Simulation summary

r2SCAN predicts that magnesium telluride in F-43m ([001] axis strained uniaxially by +1%) (remark: without LO-TO splitting) has a highest-frequency Γ mode without LO–TO splitting of 239 1/cm. In the lab, unstrained MgTe (phase not stated) shows a zone-centre TO phonon of 235 cm⁻¹ (300 K, Raman spectroscopy).
LDA predicts that TaO2H in R3m (remark: without LO-TO splitting) has a highest-frequency Γ mode without LO–TO splitting of 2220 1/cm.
PET-MAD-S 1.6 (machine-learned potential) gives IrIn6 in P4/mmm ((110) plane strained biaxially by +3%) (remark: without LO-TO splitting) a highest-frequency Γ mode without LO–TO splitting of 168 1/cm.
PBEsol predicts that ordered Au2SnSe1.5S0.5Te in P1 (remark: without LO-TO splitting) has a highest-frequency Γ mode without LO–TO splitting of 357 1/cm.
r2SCAN predicts that GaAlIn2PAs3 in Pmm2 (remark: without LO-TO splitting) has a highest-frequency Γ mode without LO–TO splitting of 348 1/cm.
LDA gives PdSn2 in Pnnm (remark: without LO-TO splitting) a highest-frequency Γ mode without LO–TO splitting of 202 1/cm.
PBEsol predicts that NiSn in P63/mmc (remark: without LO-TO splitting) has a highest-frequency Γ mode without LO–TO splitting of 263 1/cm.
r²SCAN+D3(BJ) predicts that Sn3SeS5 in P3m1 ((0001) plane strained biaxially by +1.5%) (remark: without LO-TO splitting) has a highest-frequency Γ mode without LO–TO splitting of 345 1/cm.
PBEsol predicts that Rb2TiCl4Br2 in I4/mmm (remark: without LO-TO splitting) has a highest-frequency Γ mode without LO–TO splitting of 332 1/cm.
vdW-DF3-opt2 gives wurtzite cadmium monoxide ((10-10)-plane biaxial strain: +4.5%, cell clamped out of plane) (remark: without LO-TO splitting) a highest-frequency Γ mode without LO–TO splitting of 387 1/cm. Experiment gives unstrained CdO (rocksalt, Fm-3m) a highest zone-centre phonon of 262 cm⁻¹ (infrared measurements).
r2SCAN gives SrIrGe2 in R-3m ((0001)-plane biaxial strain: +2.25%, cell clamped out of plane) (remark: without LO-TO splitting) a highest-frequency Γ mode without LO–TO splitting of 176 1/cm.
PBEsol gives dicobalt silicide in P-62m (in the Pd2Si lattice) (remark: without LO-TO splitting) a highest-frequency Γ mode without LO–TO splitting of 329 1/cm.
r2SCAN gives lanthanum oxyselenide in I4/mmm (remark: without LO-TO splitting) a highest-frequency Γ mode without LO–TO splitting of 448 1/cm.
PBEsol gives NbCo4Ag in F-43m (remark: without LO-TO splitting) a highest-frequency Γ mode without LO–TO splitting of 385 1/cm.
HSE06 predicts that InAl2P3 in Immm (on the lattice of GaAl2P3) (remark: without LO-TO splitting) has a highest-frequency Γ mode without LO–TO splitting of 378 1/cm.
r2SCAN predicts that Zr4AgGa in I422 ([100] axis strained uniaxially by -0.8%) (remark: without LO-TO splitting) has a highest-frequency Γ mode without LO–TO splitting of 254 1/cm.
PET-OMat-S (machine-learned potential) gives BaIr2Sb2 in I4/mmm (remark: without LO-TO splitting) a highest-frequency Γ mode without LO–TO splitting of 198 1/cm.
r2SCAN predicts that Rh2Cu3 in R-3m ((0001) plane strained biaxially by +1%) (remark: without LO-TO splitting) has a highest-frequency Γ mode without LO–TO splitting of 254 1/cm.
PBEsol gives rubidium bisulfide in P21/m ((010) plane strained biaxially by +0.75%) (remark: without LO-TO splitting) a highest-frequency Γ mode without LO–TO splitting of 2562 1/cm.
CHGNet 0.3.0 (machine-learned potential) gives antiperovskite Ca3SnO in Pm-3m (remark: without LO-TO splitting) a highest-frequency Γ mode without LO–TO splitting of 145 1/cm.
HISS gives L12 Pt3In ((111)-plane biaxial strain: +1.6%, cell clamped out of plane) (remark: without LO-TO splitting) a highest-frequency Γ mode without LO–TO splitting of 177 1/cm.
HSE06 predicts that La4PAsBiSb in P2/m (remark: without LO-TO splitting) has a highest-frequency Γ mode without LO–TO splitting of 207 1/cm.
SG4 predicts that BaLaZn4 in P6/mmm (remark: without LO-TO splitting) has a highest-frequency Γ mode without LO–TO splitting of 159 1/cm.
PET-OMAD-S (machine-learned potential) predicts that Mg2CuInSe4 in I-42m (remark: without LO-TO splitting) has a highest-frequency Γ mode without LO–TO splitting of 286 1/cm.